Simulation summary

## lanthanum aluminium oxide (No. 148)
DFT (PBEsol) results
remark: doubtful
calculated band gap E$_g$: 4.1 eV
experimental value: LaAlO3 (R-3c): band gap = 5.6 eV (single crystal, optical measurement)

## Al$_2$InN$_3$ (No. 71)
DFT (PBE) results
calculated band gap E$_g$: 2.4 eV

## Ni$_4$AgCuSn$_2$ (No. 6), +1.5% shear strain between [001] and [010]
DFT (r2SCAN) results
calculated band gap E$_g$: 0.0 eV

## SnGeSi$_2$O$_8$ (No. 1), +1.2% biaxial strain in the (001) plane
HSE06@PBE results
calculated band gap E$_g$: 5.0 eV

## HfGe$_2$TiO$_8$ (No. 12), +1% biaxial strain in the (010) plane
GLLB-SC results
calculated band gap E$_g$: 3.5 eV

## AlBSb$_2$ (No. 115)
r2SCAN0 results
calculated band gap E$_g$: 1.3 eV

## sodium bromide (No. 216)
HSE06@PBE results
calculated band gap E$_g$: 5.4 eV
experimental value: NaBr (Fm-3m): band gap = 7.1 eV

## lead(II) zirconate (No. 38)
TASK results
calculated band gap E$_g$: 4.2 eV

## Bi2SeTe2, sheet
DFT (r2SCAN) results
calculated band gap E$_g$: 1.3 eV

## HfZrCN (No. 160), -2% biaxial strain in the (0001) plane
DFT (PBE) results
calculated band gap E$_g$: 0.0 eV

## wurtzite copper monochloride (No. 186)
hybrid DFT (HSE06) results
calculated band gap E$_g$: 1.6 eV
experimental value: CuCl (phase not stated): band gap = 3.4 eV (4.2 K, direct, at liquid helium temperature)

## GeSc$_2$Se$_2$Te$_2$ (No. 160), +3% biaxial strain in the (0001) plane, other dimensions held
rVV10 results
calculated band gap E$_g$: 0.0 eV

## ZrSi$_3$O$_8$ (No. 160), at 0.5 GPa
HSE06@PBE results
calculated band gap E$_g$: 6.1 eV

## α-quartz silicon(IV) oxide
GW (G₀W₀@PBE) results
calculated band gap E$_g$: 8.8 eV
experimental value: band gap = 8.9 eV (hexagonal, direct)

## LiGaSn2As4 (I-4), at 3 GPa
PBE0@PBE results
calculated band gap E$_g$: 1.6 eV

## HfZrSe$_3$Te, sheet, -0.5% biaxial strain in its plane
RPBE results
calculated band gap E$_g$: 0.0 eV